Simulation summary

rev-vdW-DF2 predicts that WSSe (P-6m2, no. 187) (P-6m2 order with 5% unlike pairs) (remark: doubtful: it includes the strain energy of another functional's geometry) has an enthalpy of formation of -0.8 eV/atom.
DFT (PBE) gives V2GdGe2 (I4/mmm, no. 139) an enthalpy of formation of -0.5 eV/atom.
MACE-MPA-0 (machine-learned potential) predicts that Sr2TiTaO6 (P4/mmm) has an enthalpy of formation of -3.2 eV/atom.
WC gives TiNbGe2 (Pmm2) an enthalpy of formation of -0.4 eV/atom.
rSCAN gives Pb5SeTe4 (C2/m, no. 12) (remark: doubtful: it includes the strain energy of another functional's geometry) an enthalpy of formation of -0.5 eV/atom.
PET-OMAD-S (machine-learned potential) gives alpha-Si3N4 (P31c, no. 159) an enthalpy of formation of -1.3 eV/atom. In the lab, Si3N4 (P31c) shows a formation enthalpy of -828.7 kJ/mol (powder, 298.15 K, fluorine combustion calorimetry).
PBE+D3(BJ) gives TaMoW2S8 (P3m1, no. 156) an enthalpy of formation of -1.0 eV/atom.
MACE-MPA-0 (machine-learned potential) predicts that Ge2SiN4 (P2_1/m, no. 11) has an enthalpy of formation of -0.5 eV/atom.
DFT (PBEsol) predicts that AlInPSb (Pmm2, no. 25) has an enthalpy of formation of -0.2 eV/atom.
optB88-vdW predicts that AgH2N (P4_2/ncm, no. 138) has an enthalpy of formation of 0.1 eV/atom.
PET-OMat-S (machine-learned potential) predicts that In3Ga4AlP8 (Pm) has an enthalpy of formation of -0.4 eV/atom.
r2SCAN meta-GGA gives VTiC2 (P4/mmm, no. 123) an enthalpy of formation of -0.8 eV/atom.
AM05 predicts that Bi2ZnTe4 (R-3m, no. 166) (remark: doubtful: it includes the strain energy of another functional's geometry) has an enthalpy of formation of -0.2 eV/atom.
r2SCAN meta-GGA gives FeBi2RuO6 (C2/m, no. 12) (remark: doubtful: it includes the strain energy of another functional's geometry) an enthalpy of formation of -1.1 eV/atom.
DFT (PBE) gives TaWCo6 (P-6m2) an enthalpy of formation of -0.2 eV/atom.
PET-OMat-S (machine-learned potential) predicts that MgAl2S4 (Fd-3m) has an enthalpy of formation of -1.2 eV/atom.
rev-vdW-DF2 predicts that VHfS3Se (P3m1, no. 156) has an enthalpy of formation of -1.2 eV/atom.
r2SCAN meta-GGA predicts that WC-type NbN has an enthalpy of formation of -1.3 eV/atom. Experiment gives NbN (phase not stated) a formation enthalpy of -246.7 kJ/mol (298 K).
DFT-LDA predicts that GaBNAs (P-6m2, no. 187) has an enthalpy of formation of 0.1 eV/atom.
r2SCAN meta-GGA gives KO3Cl (Pnma) (remark: doubtful: it includes the strain energy of another functional's geometry) an enthalpy of formation of -0.8 eV/atom. In the lab, KO3Cl (monoclinic, P21/m) shows a formation enthalpy of -93.5 kcal/mol (298 K).
DFT (PBEsol) predicts that InTi3O6 (R3, no. 146) has an enthalpy of formation of -2.6 eV/atom.
PET-OMAD-S (machine-learned potential) predicts that In4AlAs2Sb3 (R3m) has an enthalpy of formation of -0.1 eV/atom.
PBE+D3(BJ) gives Mo3NbS7Se (P3m1, no. 156) an enthalpy of formation of -1.0 eV/atom.
DFT (PBE) predicts that ScLuO3 (P3m1, no. 156) has an enthalpy of formation of -3.4 eV/atom.